Q: What does PBEsol give for TlAsGe2N4 [I-4] (at 2 GPa)?
A: The theoretical band gap Eg is 0.00 eV.

Q: What does PET-OMat-S (machine-learned potential) give for MoSiC2 [P3m1, no. 156] (-1.5% uniaxial strain along [0001])?
A: The E_strain is 2.969 meV atom⁻¹ and the uniaxial stress (+ tensile, − compressive) is -5.191 GPa.

Task: estimate the GFN1-xTB (tight binding) result for In4PAs2Sb [P3m1] (P3m1 order with 10% unlike pairs).
Answer: total energy with respect to the P3m1 configuration with 20% unlike-atom pairs 2.522 meV atom⁻¹

Task: estimate the PET-OMAD-S (machine-learned potential) result for ordered RbCl0.5Br0.5 [P4/mmm, no. 123] (-1.5% biaxial strain in the (001) plane).
Answer: E_strain 2.010 meV atom⁻¹ and avg. in-plane stress (+ = tension) -0.699 GPa

Q: What does PBEsol give for ZrHfCN [P4/mmm, no. 123]?
A: The lowest optical phonon frequency at Γ (imaginary shown as negative) is 187.0 cm^-1.

Task: estimate the PBEsol result for intermetallic FeNi3 [Pmmm, no. 47].
Answer: mean atomic volume 10.6 A^3/atom
When FeNi3 (Pm-3m) is measured, the volume is 11.14 Å³/atom (diffraction).

Task: estimate the LDA (VWN) result for Hf4C3N [Cmmm] (+3% uniaxial strain along [100]).
Answer: theoretical band gap Eg 0.00 eV

Task: estimate the AM05 result for rock-salt ZrN [Fm-3m] (+0.75% uniaxial strain along [001]).
Answer: density of states within about 0.2 eV of the Fermi energy 0.330 states/eV per atom, average Fermi velocity 10.24 10⁵ m/s, E_strain 1.081 meV atom⁻¹ and uniaxial stress (+ tensile, − compressive) 3.892 GPa

Q: What does PBE give for Ni20Zn2GaB6 [Fm-3m]?
A: The unit cell dimension a is 10.49 Å.

Task: estimate the PBEsol result for Li3PS4 [I-42m, no. 121] (+2% uniaxial strain along [110], other dimensions held) (remark: without LO-TO splitting).
Answer: ω_max(Γ) 524 cm^-1

Q: What does PBE+U give for FeSO3F [P21/c, no. 14]?
A: The maximum spin magnetic moment on a single atom is 4.340 μ_B.

Q: What does SevenNet-l3i5 (machine-learned potential) give for Sn4S3Se5 [P3m1] (remark: doubtful: it includes the strain energy of another functional's geometry)?
A: The ΔEf is -0.06 eV per atom.

Task: estimate the PBEsol result for intermetallic Be3MnAu3Cd [R3, no. 146].
Answer: density of states within about 0.4 eV of the Fermi energy 0.349 states/eV per atom and maximum spin magnetic moment on a single atom 3.651 μ_B

Task: estimate the PBE+rVV10L result for Cs2LiInCl4 (cesium lithium indium chloride) [P4mm, no. 99].
Answer: theoretical band gap Eg 2.88 eV

Q: What does PBEsol give for a 2D sheet of GeGa2Te4 (remark: doubtful)?
A: The density of states within about 0.2 eV of the Fermi energy is 0.216 states/eV per atom.

Q: What does TASK give for ordered In0.2Ga0.8P [Imm2, no. 44]?
A: The theoretical band gap Eg is 2.35 eV.

Task: estimate the EAM (force field) result for Co2NiAg [I4/mmm].
Answer: G_Hill 41.59 GPa, VRH Young's modulus 114.0 GPa, elastic stiffness c11 171.2 GPa, elastic stiffness c12 138.8 GPa, elastic stiffness c13 130.2 GPa and elastic stiffness c33 182.1 GPa

Task: estimate the PBEsol+D3(BJ) result for GaP (gallium phosphide).
Answer: mean atomic volume 19.9 A^3/atom
In experiments on it, the volume is 20.24 Å³/atom (diffraction).

Q: What does PBEsol give for WTi3O8 (tungsten titanium oxide) [P2/m, no. 10] (+0.75% shear strain between [010] and [001])?
A: The E_strain is 0.207 meV atom⁻¹ and the shearing stress is 0.828 GPa.

Q: What does B3LYP give for RbBaI3 [Pnma] (on the lattice of RbPbI3)?
A: The theoretical direct band gap is 4.674 eV.

Q: What does CHGNet 0.3.0 (machine-learned potential) give for intermetallic PdZn3 [P-6m2, no. 187] (remark: doubtful: it relaxed to a cell whose proportions differ from the given one's by over 8%)?
A: The mean atomic volume is 15.1 A^3/atom.

Q: What does PBEsol give for TiPt2NiSi4 (titanium platinum nickel silicide) [Pm, no. 6] (+2% biaxial strain in the (010) plane, other dimensions held) (remark: doubtful)?
A: The E_strain is 12.65 meV atom⁻¹.

Q: What does GW (G0W0 from PBE) give for zinc-blende BP [F-43m]?
A: The theoretical direct band gap is 4.282 eV.
In the lab, BP (F-43m) shows a smallest direct gap of 4.25 eV (film, photo- and electroreflectance).

Q: What does SevenNet-l3i5 (machine-learned potential) give for GeSb2S4 [R-3m, no. 166]?
A: The lowest optical phonon frequency at Γ (imaginary shown as negative) is 16.83 cm^-1.